At the r2SCAN meta-GGA level, Ta2Co3NiSi4 [P-4m2] (on the lattice of Hf2Co3NiSi4) (remark: doubtful: the cell isn't fully relaxed) shows an electronic DOS in a window of about ±0.2 eV centered on the Fermi energy of 0.530 states/eV per atom, a spin polarisation in the vicinity of the Fermi level of 13.35 %, a highest spin moment of any atom of 0.890 μB and an orbital moment of the most magnetic element of 0.018 μB.
According to DFT (PBEsol), Eu$_{6}$FeCoC$_{8}$ [P$\bar{1}$, No. 2] (remark: doubtful) has a formation energy per atom of -0.16 eV/atom.
According to r2SCAN meta-GGA, Ca$_{2}$Au$_{3}$Ga [R$\bar{3}$m, No. 166] has a density of 9.928 g/cc, an avg. NN distance r$_{NN}$ of 2.877 Å, a lattice constant a of 5.737 Å, a c-axis lattice parameter of 13.04 Å and a mean distance between the gold site and the 12 closest atoms of 3.042 Å.
At the HSE06 hybrid DFT level, lithium niobate-type MgTiO$_{3}$ (ε = +2.25% along [1$\bar{1}$00], all other strain components zero) shows an avg. NN distance r$_{NN}$ of 1.887 Å, a min. Mg–1NN distance of 2.056 Å and a longest Mg–X distance (X = first-shell neighbor) of 2.164 Å.
According to mBEEF, Sc$_{6}$RuSe$_{2}$ [P$\bar{6}$2m, No. 189] has an electronic DOS in a window of about ±0.2 eV centered on the Fermi energy of 0.945 states/eV per atom.
At the HSE12 level, ordered HgSe$_{0.75}$S$_{0.25}$ [Cm, No. 8] shows a median photon energy hν for optical transitions of 5.418 eV.
At the PET-OMat-S (machine-learned potential) level, Sc$_{3}$CoGa$_{3}$Ge$_{2}$ [P$\bar{6}$2m, No. 189] shows an elastic constant C$_{44}$ of 75.80 GPa, a Poisson's ratio from the Hill-averaged bulk and shear moduli of 0.239, a polycrystalline longitudinal elastic wave velocity v$_{l}$ of 5.407 km/s, an aggregate shear-wave velocity V$_{S}$ of 3.164 km/s and a Θ$_{D}$ (elastic) of 405.5 K.
At the DFT (PBEsol) level, Co3Ga [Pm-3m] (+2% biaxial strain in the (001) plane, other dimensions held) shows an avg. NN distance r$_{NN}$ of 2.524 Å, a min. Ga–1NN distance of 2.524 Å and a longest Ga–X distance (X = first-shell neighbor) of 2.549 Å.
At the rev-vdW-DF2 level, As$_{4}$SO$_{7}$ [P$\bar{1}$, No. 2] shows an atomic volume of 16.1 Å3/atom.
At the HSEsol+SOC level, La$_{2}$YO$_{2}$ [I4/mmm, No. 139] (remark: doubtful: the k-mesh, or the interpolation on it, may be too coarse) shows an electronic DOS in a window of about ±0.2 eV centered on the Fermi energy of 0.592 states/eV per atom.
According to SevenNet-l3i5 (machine-learned potential), infinite-layer CaFeO$_{2}$ [P4/mmm, No. 123] (at 4 gigapascals) has an atomic volume of 12.3 Å3/atom. In the lab, CaFeO2 (P4/mmm) at ambient pressure shows a volume of 12.69 Å³/atom (diffraction).
According to SevenNet-l3i5 (machine-learned potential), Mg3Si2GeP6 [C2] has a G$_{VRH}$ of 22.95 GPa, an isotropic Young's modulus in the Voigt–Reuss–Hill (VRH) scheme of 61.75 GPa, a Poisson's ratio from the Hill-averaged bulk and shear moduli of 0.346, a polycrystalline longitudinal elastic wave velocity v$_{l}$ of 6.276 km/s, an aggregate shear-wave velocity V$_{S}$ of 3.049 km/s and a Θ$_{D}$ (elastic) of 365.5 K.